* MoS$_{2}$Se$_{2}$W in Cm, #8, ultrathin sheet, 2-layer: HSE06@PBE calculated band gap 1.6 eV [expt.: MoS2Se2W (alloy, P63/mmc): optical gap 1.74 eV (nanostructure, UV-Vis absorbance)]
* BiGeSbSe$_{4}$ in R3m, #160: HSEsol calculated band gap 0.3 eV
* BiTeCl in P63mc, sheet, 1 layer: HSE06@PBE calculated band gap 2.5 eV [expt.: bulk BiTeCl (polar hexagonal layered, P63mc): band gap 0.7 eV (optical spectroscopy)]
* cesium hexaiodoplatinate (111) in Fm$\bar{3}$m, #225, d$_{slab}$ = 13.0 Å: HSE06@PBE calculated band gap 1.5 eV [expt.: bulk Cs2PtI6 (Fm-3m): band gap 1.3 eV (powder, experimental gap)]
* Hf6C5 in C2/m, (110) surface, 14.0 Å film: GGA-PBEsol calculated band gap 0.0 eV
* In2SeS in P3m1, sheet, 1 layer: PBE+D4 calculated band gap 1.8 eV
* Ge$_{2}$HfN$_{8}$Si$_{2}$Sn in Pm, #6: GLLB-SC calculated band gap 3.2 eV
* β-SbO2 in C2/c, (100) surface, 8.7 Å film: PBEsol+D3(BJ) calculated band gap 0.0 eV [expt.: bulk SbO2 (Pna21): band gap 3.26 eV (powder, UV-vis absorption at room temperature)]